Simulation summary

compound, space group, case, experiment, functional, remark, result
NbW3, No. 221, -, -, LDA, -, density of states within about 0.2 eV of the Fermi level 1.421 states/eV per atom; mean Fermi velocity 3.545 10⁵ m/s
LaNiAl3, No. 107, -, -, GGA-PBE, -, lowest optical phonon at the zone centre (negative if imaginary) 98.26 cm⁻¹
tetragonal strontium acetylide, -, +3% [001] uniaxial strain, -, HSE06@PBE, -, theoretical band gap 2.91 eV
Ga5PAs4, No. 160, -, -, GFN1-xTB (tight binding), -, bulk modulus 59 GPa
GaAl3O6, No. 146, -, -, LDA, -, lattice constant a 4.785 Å; lattice constant c 12.99 Å; density 4.771 g/cm³; mean distance to the nearest neighbour 1.855 Å; shortest distance from Al to its first shell of neighbours 1.849 Å; longest distance from Al to its first shell of neighbours 1.965 Å
Bi2MnFeO6, No. 146, -, -, MACE-MPA-0 (machine-learned potential), without LO-TO splitting, highest zone-center phonon 478 cm⁻¹
ReWS2Se2, P-6m2, +2% uniaxial strain along [1-100], -, LDA, doubtful: it includes the strain energy of another functional's geometry, energy relative to the unstrained cell 17.01 meV/atom
Zr2TiSiO8, No. 119, under biaxial strain of -1% in the (001) plane, -, GGA-PBE, -, lattice constant a 6.702 Å; lattice constant c 6.269 Å; density 4.558 g/cm³; mean distance to the nearest neighbour 1.790 Å; shortest distance from O to its first shell of neighbours 1.648 Å; longest distance from O to its first shell of neighbours 1.798 Å
AlCu, P-6m2, -1% uniaxial strain along [1-100], -, MACE-MPA-0 (machine-learned potential), -, "energy relative to the unstrained cell 0.531 meV/atom; uniaxial stress, positive in tension -1.269 GPa"
Mg3ZnCd2S3Se3, No. 8, +1.5% [010] uniaxial strain, -, r²SCAN, -, "hole mass (harmonic mean over directions) 0.468 m_e; energy relative to the unstrained cell 0.896 meV/atom; uniaxial stress, positive in tension 0.809 GPa"
TiMoCo, No. 46, under biaxial strain of -1.2% in the (100) plane, -, GGA-PBEsol, -, volume 13.5 Å³ per atom
Sc3YGa2N6, Cm, on the lattice of Sc3YAl2N6, -, GGA-PBEsol, -, mean distance to the nearest neighbour 2.007 Å; mean distance from the Ga site to its 4 nearest neighbours 1.993 Å
AlTiGeN, No. 187, under biaxial strain of -3% in the (0001) plane, -, r²SCAN, -, theoretical band gap 0.00 eV
Fe3CoNi2, No. 47, under 7.5 GPa, -, GGA-PBEsol, -, magnetic moment 1.73 μB per atom
TiCo2Al, No. 123, "uniaxial ε_[001] = -2.4%, ε⊥ = 0", -, SCAN, -, theoretical band gap 0.00 eV
FeCoTe2, No. 44, under biaxial strain of +1.2% in the (001) plane, -, PET-OMat-S (machine-learned potential), -, "energy relative to the unstrained cell 1.875 meV/atom; mean in-plane stress, positive in tension 1.379 GPa"
Bi2CSe, No. 8, -, -, GGA-PBE, -, volume 23.3 Å³ per atom
WMoTe4, P-6m2, at 2 GPa, -, LDA, -, volume 22.9 Å³ per atom
GeCO4, No. 216, -, -, MACE-MPA-0 (machine-learned potential), -, lowest optical phonon at the zone centre (negative if imaginary) -258.9 cm⁻¹
TiAg3, No. 221, -, -, r²SCAN, -, magnetic moment 0.57 μB per atom
FeCo2Pd, No. 187, -, -, PET-OMat-S (machine-learned potential), -, shear modulus (Hill average) 49.34 GPa; Young's modulus (Hill average) 134.1 GPa; elastic constant C11 229.9 GPa; elastic constant C12 135.8 GPa; elastic constant C13 105.4 GPa; elastic constant C33 275.1 GPa
Al2AsSb, No. 123, -, -, GGA-PBEsol, -, volume 20.8 Å³ per atom
Y2Si3O9, No. 193, in the La2Si3O9 lattice, -, HSE06@PBE, -, theoretical smallest direct gap 6.311 eV
SnSi7, No. 38, under biaxial strain of -1% in the (001) plane, -, r²SCAN, without LO-TO splitting, highest zone-center phonon 502 cm⁻¹
Cd2AsCl, R-3m, at 4 GPa, -, r²SCAN, -, density of states within about 0.2 eV of the Fermi level 0.176 states/eV per atom; mean Fermi velocity 5.589 10⁵ m/s
Cd5S3SeTe, Imm2, at 4 GPa, -, HSE06+D3(BJ), -, theoretical smallest direct gap 1.520 eV
ZrMoN2, No. 166, under biaxial strain of +0.75% in the (0001) plane, -, PET-MAD-S 1.6 (machine-learned potential), -, volume 11.1 Å³ per atom
IrCo3, No. 166, -, -, AM05, -, theoretical band gap 0.00 eV
tetragonal BaNi2As2, -, under biaxial strain of +2.25% in the (001) plane, "unstrained BaNi2As2 (I4/mmm): band gap 0 eV (metallic, no gap)", LDA, -, theoretical band gap 0.00 eV
CdI2-type palladium ditelluride, -, -, -, WC, -, density of states within about 0.2 eV of the Fermi level 0.495 states/eV per atom; mean Fermi velocity 6.752 10⁵ m/s
InAl5Sb6, No. 156, -, -, revPBE+D3, -, theoretical band gap 0.97 eV
Ba4CrW2O12, No. 166, -, -, PBE+U, -, formation energy -2.76 eV per atom